First-principles data

compound & symmetry & case & method & remark & result & experiment \\
\hline
ScRbTe2 & R-3m & - & r2SCAN+rVV10 & - & magnetic moment per atom 0.00 μ_B/atom & - \\
AlNiLa3S7 & P63 & - & r2SCAN & - & density ρ 4.43 g/cm³; energy above the convex hull of competing phases -16 meV atom⁻¹; cohesion energy 5.35 eV/atom & - \\
V2ScO6 & Cm & - & r2SCAN+U & - & G 36 GPa; Young's modulus E 100 GPa & - \\
Li3BO3 & P21/c & - & r2SCAN & - & density ρ 2.20 g/cm³; energy above the convex hull of competing phases -76 meV atom⁻¹; cohesion energy 5.20 eV/atom & - \\
Sm2WN4 & Fddd & - & the Wannier-Mott model (on r2SCAN's masses and permittivity) & by the Wannier-Mott model & first singlet exciton binding energy using G0W0 levels 0.093 eV & - \\
kesterite-type ZnCu2SiTe4 & - & light: 520, lifetime: 1, gap: HSE06, bands: semilocal & HSE06, with r2SCAN's spin-orbit correction & - & theoretical absorber band gap in the cell 1.11 eV & ZnCu2SiTe4 (stannite, I-42m): band gap 1.47 eV (300 K, direct) \\
ZnAlSbTe & Pmn21 & - & r2SCAN+rVV10 & - & volume 28.7 A^3/atom & - \\
SnTi3O8 & Cmmm & - & r2SCAN+U+rVV10 & - & ΔH_f -2.95 eV/atom & - \\
Zn3Ti3C & Fd-3m & (331) facet & r2SCAN & - & γ_surf 2.23 J/m² & - \\
CuNa2As & Cmcm & - & the RPA on formation and cohesion (on r2SCAN's orbitals) & - & RPA formation energy -0.49 eV/atom; RPA cohesive energy 2.51 eV/atom & - \\
CuSc3O & Cmcm & - & r2SCAN & - & ΔH_f -1.42 eV/atom & - \\
orthorhombic ZrCaO3 & - & - & HSE06 & - & HSE06 Young's modulus 240 GPa; shear modulus (HSE06) 96 GPa; HSE06 bulk modulus 164 GPa; specific stiffness (E/ρ) 51.8 GPa cm³/g & Young's modulus 180 GPa (ceramic), bulk modulus 154 GPa \\
Mo5Nb & Cmmm & (100) facet & r2SCAN & - & γ_surf 2.95 J/m² & - \\
Ge3Te4 & R-3m & - & optB86b-vdW & - & ΔH_f -0.06 eV/atom & - \\
AuOsSc2 & Fm-3m & (331) facet & r2SCAN & - & electron work function 3.73 eV & - \\
NiSrH3 & Pm-3m & - & r2SCAN & - & magnetic moment per atom 0.00 μ_B/atom & - \\
CaLiAs & Pnma & - & HSE06 & - & volume 20.5 A^3/atom & - \\
cubic antiperovskite BiCa3N & - & (210) facet & r2SCAN & - & γ_surf 1.05 J/m² & - \\
GaZn2AgS4 & I-42m & - & HSE06 & - & theoretical VBM–CBM gap 2.72 eV & - \\
defect chalcopyrite Ga2MnSe4 & - & - & the RPA on the spins' coupling (on r2SCAN+U's orbitals) & too small to rank the orders & E_AFM − E_FM (RPA) 0.0 meV per magnetic atom & - \\
Cd3Se2S & Cc & - & r2SCAN+rVV10 & - & B_0 57 GPa & - \\
LiNa2P & P63/mmc & - & HSE06 & - & theoretical direct gap E_g^dir 1.58 eV & - \\
B1 TiC & - & - & revTPSS & - & volume 10.1 A^3/atom & volume 10.13 Å³/atom (diffraction) \\
AlCuNi & Cmcm & (001) facet, no spin & r2SCAN & - & γ_surf 2.05 J/m² & - \\